Computed values

compound & space group & case & theory & remark & calculated band gap [eV] & measured \\
\hline
(001) Ba2PN3 surface & P-1 & thickness t = 12.5 Å & HISS+SOC & - & 3.18 & - \\
AuSn4Sb3 & Pmn21 & (110) surface, 12.0 Å film & r2SCAN+SOC & doubtful: the gap is so narrow that the bands may be crossed or inverted & 0.11 & - \\
palladium selenite & C2/m & - & DD-RSH-CAM & - & 3.88 & PdSeO3 (P21/m): optical gap 2.71 eV (nanostructure, 2 layers, UV-vis absorption) \\
(101) Ga4Ti2Sc surface & I4/mmm & thickness t = 4.2 Å & BEEF-vdW & - & 0.00 & - \\
Ni2MoGe3 & Pmc21 & - & HSE06 hybrid DFT & - & 0.00 & - \\
U4SbPN4 & Cmmm & - & DFT (PBEsol) & - & 0.00 & - \\
Fe2MnF8 & I-42m & - & HISS & not the ground state & 3.97 & - \\
(001) CuPSe surface & Pnma & thickness t = 10.7 Å & HISS & - & 0.00 & - \\